Simulation summary

## Ga2SSe (R3m, #160)
r2SCAN+D3(BJ) results
lattice constant a: 3.667 Å
c-axis length: 23.64 Å

## ClH3K2Pd (Amm2, #38)
DFT-HSE06 results
lattice constant a: 3.936 Å
cell length b: 9.209 Å
c-axis length: 7.723 Å
ρ: 2.647 g/cm^3
mean NN distance: 2.072 Å
mean nearest-neighbor distance dNN(Cl): 2.454 Å

## Bi3SbY4 (P2/c, #13), As_Bi defect (site 3 of 3), 1 out of 12
DFT-r2SCAN results
lattice constant a: 7.675 Å
cell length b: 8.855 Å
c-axis length: 7.670 Å
average nearest-neighbor distance at the 6-coordinate dopant site: 3.021 Å
volume change per atom: -1.409 %

## Al2La3Mg (P4/mmm, #123), Ga_Al defect, 1 out of 8
DFT-r2SCAN results
lattice constant a: 3.808 Å
c-axis length: 11.97 Å
average nearest-neighbor distance at the 8-coordinate dopant site: 3.277 Å
volume change per atom: -0.268 %

## BaO4S (Pnma, #62)
DFT-r2SCAN results
lattice constant a: 8.905 Å
cell length b: 5.455 Å
c-axis length: 7.176 Å
experiment: a = 8.879, b = 5.454, c = 7.154 Å (diffraction, on the paper's own axes)

## LaRhIn2 (Cmcm), Co substituting for Rh, 1 in 8
DFT-r2SCAN results
lattice constant a: 4.587 Å
cell length b: 10.11 Å
c-axis length: 7.959 Å
average nearest-neighbor distance at the 7-coordinate dopant site: 2.742 Å
volume change per atom: -0.613 %

## NbRu2Al (Fm-3m), Bi substituting for Nb, 12.5% Bi
DFT-r2SCAN results
lattice constant a: 6.174 Å
average nearest-neighbor distance at the 8-coordinate dopant site: 2.702 Å
volume change per atom: 0.957 %

## BiPTi2 (P63/mmc, #194), S_P defect, 1 out of 8
DFT-r2SCAN results
lattice constant a: 3.673 Å
c-axis length: 12.84 Å
average nearest-neighbor distance at the 6-coordinate dopant site: 2.448 Å
volume change per atom: -0.277 %

## AuBi3Pd12 (P4/mmm, #123), Ni_Pd defect (site 2 of 5), 1 out of 24
DFT-r2SCAN results
lattice constant a: 4.050 Å
c-axis length: 16.27 Å
average nearest-neighbor distance at the 12-coordinate dopant site: 2.837 Å
volume change per atom: -0.742 %

## Pd5Sn, (110) film, film thickness ~9 Å, {111}-oriented with respect to the parent cubic axes
DFT-PBEsol results
lattice constant a: 4.733 Å
cell length b: 8.550 Å
mean NN distance: 2.734 Å
distance between the outermost atomic planes: 6.810 Å

## As2Be (C2/c, #15), Li_Be defect (site 1 of 2), x_Li = 4.17%
DFT-r2SCAN results
lattice constant a: 10.69 Å
cell length b: 10.72 Å
c-axis length: 8.397 Å
average nearest-neighbor distance at the 4-coordinate dopant site: 2.363 Å
volume change per atom: 0.612 %

## Al3Pt2 (P-3m1, #164)
DFT-r2SCAN results
lattice constant a: 4.213 Å
c-axis length: 5.186 Å
experiment: a = 4.208, c = 5.172 Å (Ni2Al3 type)